Computed values

crystal & symmetry & system & functional & remark & result & observed \\
\hline
In2GaSb3 & Imm2 & - & PBE & without LO-TO splitting & highest-frequency Γ mode without LO–TO splitting 194 cm-1 & - \\
HfSnSe$_4$ & - & freestanding sheet & PBE & - & E$_{vac}$ − E$_F$ 5.9 eV & - \\
Cd3Se2Te & Cmc21 & +2% biaxial strain in the (010) plane & r2SCAN & - & calculated min. direct gap 0.794 eV & - \\
MnFe2Pd9 & P4/mmm & - & LDA (VWN) & - & net spin moment 1.1 μB/atom & - \\
2H-copper aluminum oxide & P6$_3$/mmc & +2.4% biaxial strain parallel to (0001) & r2SCAN & without LO-TO splitting & highest-frequency Γ mode without LO–TO splitting 834 cm-1 & unstrained CuAlO2 (delafossite, R-3m): highest zone-centre phonon 767 cm⁻¹ (powder, Raman spectroscopy) \\
rhombohedral NaPO$_3$ (sodium metaphosphate) & R3m & using the AgPO$_3$ cell parameters & GW (G₀W₀@PBE) & - & calculated E$_{gap}$ 5.7 eV & - \\
cubic InS (indium monosulfide) & Fm-3m & - & PBEsol & - & V/N 22 Å3/atom & InS (Pnnm): volume 23.29 Å³/atom (diffraction) \\
monoclinic Ag$_6$STeI$_2$ & C2 & -2.25% axial strain in the [001] direction & PBE & - & longest Ag–X distance (X = first-shell neighbor) 3.025 Å; average transverse strain 1.080 % & - \\
orthorhombic VPt$_2$Si$_3$ & Pmc2$_1$ & +1% biaxial strain parallel to (001) & r2SCAN & - & longest Si–X distance (X = first-shell neighbor) 2.996 Å; lattice strain perpendicular to the (001) planes -0.610 % & - \\
B2 RuGa & Pm-3m & - & RPBE & - & calculated E$_{gap}$ 0.0 eV & - \\
B2 CaCd & - & - & PBEsol & - & V/N 27 Å3/atom & - \\
w-boron nitride & - & -1% biaxial strain parallel to (10-10) & PBE & - & strain energy E$_s$ 3.899 meV atom⁻¹; average in-plane normal stress (+ tensile, − compressive) -10.54 GPa & - \\
trigonal HgMnS$_2$ & P3m1 & - & r2SCAN & not the ground state & largest single-site spin moment (m$_{max}$) 4.330 Bohr magnetons & - \\
tetragonal Y$_2$CuO$_4$ & I4/mmm & - & SevenNet-l3i5 (machine-learned potential) & - & V/N 13 Å3/atom & - \\
orthorhombic Na$_6$Cl$_5$Br & Cmmm & -0.5% biaxial strain parallel to (010) & PBE & - & strain energy E$_s$ 0.361 meV atom⁻¹; average in-plane normal stress (+ tensile, − compressive) -0.274 GPa & - \\
rhombohedral ScYLu$_2$O$_6$ & R32 & at p = 4.5 GPa & MACE-MPA-0 (machine-learned potential) & - & V/N 13 Å3/atom & - \\